Calculated properties

| Formula | Space group | System | Theory | Remark | Result | experimental value |
|---|---|---|---|---|---|---|
| MgGeO2 | P4/nmm | - | DFT (LDA) | - | cell volume per atom 12.7 Å^3/atom | - |
| GeSi3 | P-4m2 | +1% biaxial strain in the (100) plane | DFT-PBE | - | calculated minimum direct band gap 0.619 eV | - |
| CsGaTe₂ | C2/c, no. 15 | - | HSE06@PBE | - | calculated E_g 2.18 eV | - |
| arsenic(V) oxide | Fdd2, no. 43 | - | HSE06@PBE | - | calculated E_g 4.03 eV | - |
| La₂FeNiGa₄ | Amm2, no. 38 | (001) biaxial strain, ε = +1.2% | DFT-PBE | - | longest center-to-vertex distance in the Ga coordination polyhedron 2.611 Å; lattice strain perpendicular to the (001) planes -0.794 % | - |
| Y2ScGaAlN5 | Cm | +0.75% uniaxial strain along [100] | DFT-PBEsol | - | a-axis lattice constant 10.48 Å; cell parameter along the b axis 3.191 Å; lattice parameter c 7.932 Å; theoretical density 5.498 g/cm3; mean nearest-neighbor separation 2.106 Å; minimum first-shell distance around Ga 1.967 Å | - |
| SiGe₂ | Pnnm, no. 58 | - | DFT-PBEsol | doubtful: it includes the strain energy of another functional's geometry | formation energy 0.23 eV per atom | - |
| ordered WS₁.₇₅Te₀.₂₅ | Cm, no. 8 | - | HSE06@PBE | - | calculated minimum direct band gap 1.935 eV | - |
| ZrPtSe₄ | P2/c, no. 13 | (100) biaxial strain, ε = +0.5% | PET-MAD-S 1.6+D3(BJ) (machine-learned potential) | - | elastic strain energy 0.332 meV per atom; average of the two in-plane principal stresses (tension taken as positive) 0.429 GPa | - |
| Ga₂Al₂SnO₈ | C2/m, no. 12 | under uniaxial strain of +2% in the [001] direction | mBJ | - | calculated minimum direct band gap 4.397 eV | - |
| ordered Zr₀.₅Ti₀.₅O₂ | Cmmm, no. 65 | (100) biaxial strain, ε = -1.6% | rigid-ion Morse (force field) | without LO-TO splitting | highest phonon wavenumber at q = 0 (without LO–TO splitting) 950 cm-1 | unstrained Zr0.5Ti0.5O2 (zirconium titanate, Zr/Ti disordered, Pbcn): highest zone-centre phonon = 790 cm⁻¹ (powder, Raman spectroscopy) |
| Ti2MoVSi4 | Pmm2 | +3% biaxial strain in the (010) plane | DFT-PBEsol | - | density of states within about 0.2 eV of the Fermi energy 0.718 states/eV per atom | - |
| Tl₃SbTe₃ | R3m, no. 160 | - | PET-MAD-S 1.6 (machine-learned potential) | - | cell volume per atom 37.2 Å^3/atom | - |
| CdPbS₂ | P4/mmm, no. 123 | under an applied pressure of 6 GPa | DFT (r2SCAN) | - | density of states within about 0.2 eV of the Fermi energy 0.105 states/eV per atom | - |
| TiSi₂O₆ | C2, no. 5 | under an applied pressure of 5 GPa | DFT-PBE | - | a-axis lattice constant 8.987 Å; cell parameter along the b axis 4.736 Å; lattice parameter c 5.479 Å; theoretical density 2.849 g/cm3; mean nearest-neighbor separation 1.646 Å; minimum first-shell distance around O 1.621 Å | - |
| Sr₂Pb₂ZrSnTi₂O₁₂ | I4mm, no. 107 | biaxially strained by -3% in the (110) plane, cell otherwise fixed | DFT-PBEsol | - | mean nearest-neighbor separation 2.063 Å; minimum first-shell distance around Ti 1.804 Å; longest center-to-vertex distance in the Ti coordination polyhedron 2.000 Å | - |
| Pb₃Sn₂S₄Se | Cm, no. 8 | - | HSEsol | - | calculated minimum direct band gap 0.392 eV | - |
| ferric chloride | Pm3̄m, no. 221 | under an applied pressure of 8 GPa | DFT-PBE | - | magnetic moment 0.00 Bohr magnetons per atom | - |
| NaBaCePO6 | F-43m | - | MACE-MPA-0 (machine-learned potential) | - | isotropic aggregate V_P 5.946 km s⁻¹; v_t (polycrystal) 2.852 km s⁻¹; Debye temperature from elastic wave velocities 406.4 K | - |
| L12 Ni₃Fe | Pm3̄m, no. 221 | - | vdW-DF-C09 | - | bulk elastic modulus 223 GPa | - |
| lanthanum lutetium oxide | P3m1, no. 156 | - | DFT (LDA) | - | calculated E_g 4.11 eV | LaLuO3 (perovskite, Pnma): optical gap = 5.6 eV |
| anti-CdI2-type dititanium oxide | - | (0001) biaxial strain, ε = -3% | PET-OMAD-S (machine-learned potential) | - | lowest optical-branch frequency at the BZ center (negative for an imaginary mode) 186.9 cm-1 | - |
| YScAlN₃ | Imm2, no. 44 | - | DFT (r2SCAN) | - | direction-averaged hole mass m_h (harmonic mean) 0.431 mₑ | - |
| NaZnHI₂ | Pmmm, no. 47 | - | SevenNet-0 (machine-learned potential) | - | formation energy -0.54 eV per atom | - |
| Ni₂PBr | P4̄m2, no. 115 | - | PET-OMat-S (machine-learned potential) | - | lowest optical-branch frequency at the BZ center (negative for an imaginary mode) 106.0 cm-1 | - |
| V₂Te₃ | R3̄, no. 148 | (0001) biaxial strain, ε = -2% | DFT (LDA) | - | calculated E_g 0.00 eV | - |
| ordered Hf₀.₈Zr₀.₂S₂ | - | two-dimensional crystal | HSE06@PBE | - | electron affinity (EA) 4.77 eV | - |
| Rb₂PtS₂ | Immm, no. 71 | - | DFT-PBE | - | longest center-to-vertex distance in the Rb coordination polyhedron 4.280 Å | - |
| CrFeGa2 | P4/mmm | +2.4% uniaxial strain along [110], other dimensions held | DFT-PBE | - | mean nearest-neighbor separation 2.553 Å; minimum first-shell distance around Cr 2.672 Å; longest center-to-vertex distance in the Cr coordination polyhedron 3.016 Å | - |
| CdSn₂GeO₄ | Cm, no. 8 | - | rev-vdW-DF2 | - | a-axis lattice constant 4.905 Å; cell parameter along the b axis 4.652 Å; lattice parameter c 11.31 Å; theoretical density 6.340 g/cm3; mean nearest-neighbor separation 2.106 Å; β angle of the conventional unit cell 99.22 degrees | - |
| KFeV2O6 | P4mm | - | PBE+U | - | a-axis lattice constant 5.405 Å; lattice parameter c 5.063 Å | - |
| Pt₃Ni₃Ge₂Si | Pm, no. 6 | (001) biaxial strain, ε = -3% | PET-OMat-S (machine-learned potential) | - | cell volume per atom 13.5 Å^3/atom | - |